Calculated properties

Ba4SSe3 (Cmmm, no. 65) by B3PW91 => calculated minimum direct band gap 3.303 eV
CdZn2HgSeTe3 (Cm), +2% biaxial strain in the (001) plane, other dimensions held by HSE06 => calculated minimum direct band gap 1.037 eV, strain energy 7.180 meV per atom, average in-plane stress (σxx + σyy)/2 (tensile > 0) 1.805 GPa
barium metaniobate (BaNb2O6) (C2/m, no. 12) by MGGAC => calculated minimum direct band gap 4.210 eV [measured: BaNb2O6 (C2221): band gap = 3.84 eV (powder, diffuse reflectance)]
Ba2LuPO6 (Fm-3m), on the lattice of Ba2LuSbO6 by LDA => calculated minimum direct band gap 3.047 eV
Mg2CdZn2Se5 (R3m, no. 160), (0001) in-plane biaxial strain of +0.5% by GW (G0W0 from r2SCAN) => calculated minimum direct band gap 2.425 eV
Cs2POF5 (I4mm, no. 107) by GW (G0W0 from r2SCAN) => calculated minimum direct band gap 8.074 eV
HfZrPtS6 (P3m1) by GLLB-SC => calculated minimum direct band gap 2.020 eV
titanium orthosilicate (TiSiO4) (Cmmm, no. 65) by HISS => calculated minimum direct band gap 3.466 eV
Ga3B4P7 (I-4m2, no. 119), (100) in-plane biaxial strain of -2% by HISS => calculated minimum direct band gap 1.033 eV, strain energy 12.81 meV per atom, average in-plane stress (σxx + σyy)/2 (tensile > 0) -7.100 GPa
LiGeNO (R3m) by HSE06 => calculated minimum direct band gap 4.118 eV
KLiSe (P4/nmm, no. 129) by LDA => calculated minimum direct band gap 2.742 eV
Na2PdH6 (Fm-3m, no. 225), ε = +3% along [001], all other strain components zero by DD-r2SCANH => calculated minimum direct band gap 5.975 eV
SrThBr6 (C2/m, no. 12) by DD-RSH-CAM => calculated minimum direct band gap 6.588 eV
CdHg3Te4 (R3m, no. 160), P = 1.5 GPa by HISS => calculated minimum direct band gap 0.643 eV
In3GaN4 (I-42m, no. 121), (001) in-plane biaxial strain of +3% by HSE06 => calculated minimum direct band gap 0.756 eV
HfZrSi2O8 (I-4, no. 82), +2.4% (001) biaxial strain, out-of-plane dimension fixed by HSE06 => calculated minimum direct band gap 6.021 eV
KIrS2 (R3m, no. 160) by SOGGA11-X => calculated minimum direct band gap 4.503 eV
Sr4SbTe2Cl (I4/mmm, no. 139), (100) in-plane biaxial strain of -1.2% by r2SCAN50 => calculated minimum direct band gap 3.680 eV
cubic calcium metasilicate perovskite (Pm-3m, no. 221), +2% axial strain in the [001] direction by WC => calculated minimum direct band gap 4.881 eV
monoclinic silver carbonate, (010) in-plane biaxial strain of -1.5% by mBJ => calculated minimum direct band gap 2.433 eV
silica (SiO2) (P2_1/c, no. 14), +1.5% (100) biaxial strain, out-of-plane dimension fixed by DD-r2SCANH => calculated minimum direct band gap 10.50 eV [measured: unstrained SiO2 (P42/mnm): optical gap = 8.75 eV (single crystal, 290 K, optical absorption threshold)]
Sc3AsS2Se4 (Cm), +0.75% uniaxial strain along [010] by HSE03 => calculated minimum direct band gap 1.499 eV
MgAl2O4 spinel (Fd-3m), +0.8% uniaxial strain along [110] by HSE06 => calculated minimum direct band gap 7.150 eV
SrBiBS4 (C2/m, no. 12), (100) in-plane biaxial strain of +2.4% by r2SCAN => calculated minimum direct band gap 2.283 eV
MgCd6SeTe6 (R3m, no. 160) by HSE06 => calculated minimum direct band gap 1.569 eV, directionally averaged hole effective mass (harmonic mean) 0.286 m_e
Mg2Zn3STe4 (R3m, no. 160), (11-20) in-plane biaxial strain of +1.5% by r2SCAN => calculated minimum direct band gap 1.589 eV
MgGaAsO (Pca21) by PBE0 => calculated minimum direct band gap 2.552 eV
hexagonal gallium telluride by PBE0 => calculated minimum direct band gap 1.958 eV [measured: GaTe (P63/mmc): smallest direct gap = 1.45 eV (film, optical transmission)]
Al3GaP2As2 (Amm2, no. 38), -1.6% axial strain in the [100] direction by HISS => calculated minimum direct band gap 2.364 eV
InGa5B2N8 (R3m, no. 160) by HSE06 => calculated minimum direct band gap 2.149 eV, directionally averaged hole effective mass (harmonic mean) 0.706 m_e
yttrium fluoroselenide (YSeF) (P4/nmm, no. 129) by HSE06 => calculated minimum direct band gap 2.365 eV
ZrTi2Pt3Si3 (P3m1, no. 156), +2% (0001) biaxial strain, out-of-plane dimension fixed by PBEsol => calculated minimum direct band gap 1.356 eV